DFT results

With PET-OMat-S (machine-learned potential), we obtain for W3Ge2Si4 in Cm, #8 a lowest optical phonon at the zone centre (negative if imaginary) of 110.2 cm⁻¹.

With PET-OMat-S (machine-learned potential), we obtain for TiMo2NbO8 in Pmmm, #47 (remark: doubtful: it relaxed to a cell whose proportions differ from the given one's by over 8%) a volume of 12 Å³/atom.

Calculations on RuCoSi2 in P21 with SevenNet-l3i5 (machine-learned potential) yield a volume of 12 Å³/atom.

With AM05, we obtain for cubic BaZrO3 in Pm-3m a volume of 15 Å³/atom. In experiments on BaZrO3 (Pm-3m), the volume is 14.73 Å³/atom (diffraction).

With SevenNet-0 (machine-learned potential), we obtain for SnCSi2O8 in C2, #5 a volume of 13 Å³/atom.

With DFT (r2SCAN), we obtain for NaLaPb2O6 in P4/mmm, #123 a formation energy of -1.7 eV/atom.

Calculations on CrN in I4/mmm, #139 (-3% biaxial strain in the (001) plane) with DFT (r2SCAN) yield a density of states within about 0.4 eV of the Fermi level of 0.278 states/eV per atom and a largest spin moment on one atom of 2.503 μB. Experiment gives unstrained CrN (NaCl type) an ordered moment of 2.4 μB (for Cr, low temperature, neutron diffraction).

With r2SCANh, we obtain for SnAsF in F-43m, #216 (at 1.5 GPa) (remark: doubtful: the run may have ended in a false, metastable or unconverged electronic or spin state) a calculated band gap of 0.3 eV.

Calculations on KMgBO3 in P63/mmc with r2SCAN+rVV10 yield a hole mass (harmonic mean over directions) of 1.276 m_e.

With DFT (PBEsol), we obtain for Li4CuAsF3 in P6/mmm, #191 (at 1.5 GPa) a density of states within about 0.2 eV of the Fermi level of 0.442 states/eV per atom.

With PW91, we obtain for Mn6IrNi in P-6m2, #187 (on the lattice of Mn6IrPt) a density of states within about 0.2 eV of the Fermi level of 0.837 states/eV per atom.

Calculations on Hf2TiSnO8 in P2, #3 with DFT (PBEsol) yield a density of 7.797 g/cm³, a mean distance to the nearest neighbour of 1.978 Å, a lattice constant a of 4.776 Å, a lattice constant b of 5.672 Å, a lattice constant c of 5.123 Å and a β of the conventional cell of 90.60 °.

With PBEsol+SOC, we obtain for a sheet of HfTiS2Se2 (+2.4% uniaxial strain along a shortest lattice vector) an ionization potential of 5.5 eV.

Calculations on a sheet of TaMoSe4 (+2.4% biaxial strain in its plane) with DFT (PBE) yield a density of states within about 0.2 eV of the Fermi level of 0.518 states/eV per atom.

Calculations on VWN2 in Pmm2, #25 (+2.4% biaxial strain in the (001) plane, other dimensions held) with DFT (PBEsol) yield a mean distance to the nearest neighbour of 2.134 Å, a shortest distance from V to its first shell of neighbours of 2.132 Å and a longest distance from V to its first shell of neighbours of 2.150 Å.

With DFT (PBEsol), we obtain for GaAlP2 in Pmn21, #31 a hole mass (harmonic mean over directions) of 0.273 m_e.

With DFT-LDA, we obtain for SiO2 in P3121, #152 a volume of 12 Å³/atom. When it is measured, the volume is 12.58 Å³/atom (diffraction).

With PET-OMat-S (machine-learned potential), we obtain for TiCrSe2 in P-3m1, #164 a bulk modulus of 72 GPa.

Calculations on Ti2NbAl5 in Pmm2, #25 with PET-OMat-S (machine-learned potential) yield a formation energy of -0.4 eV/atom.

Calculations on rock-salt NaCl in Fm-3m, #225 with GW (G0W0 from LDA) yield a calculated band gap of 8.0 eV. In the lab, it shows a band gap of 9.0 eV (approximate value).

With PBE+D3(BJ), we obtain for a two-dimensional crystal of MgI2 (-0.8% uniaxial strain in its plane, at right angles to a shortest lattice vector) a calculated smallest direct gap of 4.098 eV.

Calculations on ZrS2 in P42/nmc, #137 with HSE06@PBE yield a calculated band gap of 1.7 eV. Experiment gives ZrS2 (P-3m1) a band gap of 1.78 eV (single crystal, optical absorption).

Calculations on GaBNSb in R3m, #160 with optB86b-vdW yield a calculated band gap of 0.0 eV.

Calculations on RbMnBr3 in P63/mmc, #194 (spins alternating (0001) planes) with DFT (PBE) yield a density of 3.867 g/cm³ and a mean distance to the nearest neighbour of 2.914 Å. When RbMnBr3 (CsNiCl3 type, P63/mmc) is measured, the density is 3.98 g/cm³ (298 K, pycnometry).